{"compound": "stannite Cu₂CdGeS₄", "system": "(1 0 0) slab, 5.5 Å thick film", "method": "hybrid DFT (HSE06)", "computed minimum vertical band gap [eV]": 1.700, "expt.": "bulk Cu2CdGeS4 (orthorhombic wurtzite-like, Pmn21): band gap = 2.05 eV (quoted from earlier experiment)"}
{"compound": "Au1 Ba1 Sb1 Te3", "space_group": "#11", "system": "(0 1 0) slab, 11.1 Å thick film", "method": "vdW-DF2", "computed minimum vertical band gap [eV]": 0.767}
{"compound": "SnGeSeTe", "space_group": "Cc", "system": "(010) surface, 12.6 Å film", "method": "DFT (r2SCAN)", "computed minimum vertical band gap [eV]": 0.683}
{"compound": "O1 Zn1", "space_group": "#87", "system": "(1 0 0) slab, 8.2 Å thick film", "method": "WC", "computed minimum vertical band gap [eV]": 1.582, "expt.": "bulk O1 Zn1 (wurtzite, P63mc): band gap = 3.4 eV (300 K)"}
{"compound": "Au1 K1 Se1", "space_group": "#63", "system": "(0 1 0) slab, 12.2 Å thick film", "method": "HSE12s", "computed minimum vertical band gap [eV]": 2.787}
{"compound": "KLiS", "system": "(100) film, about 13 Å thick", "method": "hybrid DFT (HSE06)", "computed minimum vertical band gap [eV]": 3.448}
{"compound": "H3 Na2 Rb1", "space_group": "#71", "system": "(0 1 0) slab, 9.5 Å thick film", "method": "N12-SX", "computed minimum vertical band gap [eV]": 3.727}
{"compound": "As1 Ca2 H1", "space_group": "#129", "system": "(1 0 0) slab, 4.4 Å thick film", "method": "r²SCAN+D3(BJ)", "computed minimum vertical band gap [eV]": 2.240}